DFT results

G0W0 from r2SCAN (with r2SCAN's spin-orbit coupling added) gives eulytine (Bi4Si3O12) a computed least direct gap by G0W0 with spin-orbit coupling of 5.62 eV and a computed excess of the least direct gap over the band gap by G0W0 with spin-orbit coupling of 0.07 eV.

r2SCAN+U+rVV10 gives rhombohedral LiMnI3 (R-3, no. 148) a bulk modulus of 24 GPa.

LDA gives D022 TaPd3 (I4/mmm) an energy of formation of -0.5 eV/atom. When TaPd3 (I4/mmm) is measured, the formation enthalpy is -144.4 kJ/mol (direct synthesis calorimetry at 1473 K).

r2SCAN predicts that a neutral Sr vacancy in orthorhombic Sr3Ag4Zn4 (Immm, no. 71) has a change of the net moment by a vacancy of 0.00 μB.

r2SCAN+U predicts that tetragonal NiTaO4 (I41md, no. 109) has a volume of 11 Å³/atom.

r2SCAN+rVV10 gives monoclinic Tl3Ca4O9 (C2/m, no. 12) a net moment of 0.1 μB/atom.

r2SCAN gives hexagonal HoCo4Ni (P-6m2, no. 187) (remark: 4f levels left out) a computed band gap of 0.0 eV.

PBE0 gives monoclinic Ga15CrSi16O48 (Cm, no. 8) a computed band gap of 3.7 eV.